Computed values

DD-r2SCANH with spin-orbit coupling gives GaGeTe (P-3m1) a lowest direct band-to-band transition energy minus band gap in DD-r2SCANH of 0.18 eV. DFT (PBE) predicts that AgSeS8 (C2) has a net magnetic moment μ of 0.0 μ_B/atom. r2SCAN+rVV10 predicts that Rb3(OH)3·2H2O (Pm) has a formation energy from the elements of -1.3 eV per atom. r2SCAN+rVV10 gives Li2AuCl3 (C2/m) a ρ of 4.00 g cm⁻³, a formation energy with respect to competing phases of 95 meV atom⁻¹ and an E_coh of 3.27 eV per atom. r2SCAN+U gives Na3CuFe2O6 (C2/m) a net magnetic moment μ of 0.0 μ_B/atom. Measurements on CuS (P63/mmc) find a volume of 16.82 Å³/atom (55 K, diffraction). r2SCAN meta-GGA predicts that CuS (R-3m) has a mean atomic volume of 17 Å3/atom. r2SCAN meta-GGA predicts that Sr2Ga2B2O5(BO3)2 (C2) has a ρ of 4.34 g cm⁻³, a formation energy with respect to competing phases of 112 meV atom⁻¹ and an E_coh of 6.03 eV per atom. r2SCAN+U fit to orders predicts that Mn2MoO5 (I41/amd) (transition: Néel) has a mean-field T_N from exchange constants fitted to magnetic orderings of 81 K, a Weiss temperature θ from a fit to spin-configuration energies of -195 K, a spin-wave bandwidth from exchange constants fitted to magnetic orderings of 14 meV and a magnon speed from a fit to the energies of magnetic configurations of 6.9 km/s. r2SCAN meta-GGA gives RbUBe4P4 (P4/mmm) a mean atomic volume of 17 Å3/atom. r2SCAN meta-GGA predicts that V4O2NH (Pm) has a net magnetic moment μ of 0.1 μ_B/atom. rev-vdW-DF2 predicts that RbAs4O6F (P1) has a computed direct band gap of 3.20 eV. r2SCAN meta-GGA predicts that NaMn2FeO6 (Pmmn) has a computed direct band gap of 0.29 eV.